DFT results

Co2CaSiSb (I4mm) ((001) in-plane biaxial strain of -1.2%) was studied in MACE-MPA-0 (machine-learned potential) (remark: without LO-TO splitting), where its ω_max(Γ) equals 338 cm⁻¹.
Within hybrid DFT (HSE06), AlInCdTe4 (I-4) (remark: without LO-TO splitting) is found to have an ω_max(Γ) of 318 cm⁻¹.
AlGa2As3 (I-4m2) (under 1.5 GPa pressure) was studied in DFT-PBEsol (remark: without LO-TO splitting), where its ω_max(Γ) equals 381 cm⁻¹.
Experiment gives unstrained InP (zinc blende (B3), F-43m) a highest zone-centre phonon of 306.9 cm⁻¹ (confocal micro-Raman). ZB InP ((110) in-plane biaxial strain of -2.25%) was studied in DFT (r2SCAN) (remark: without LO-TO splitting), where its ω_max(Γ) equals 310 cm⁻¹.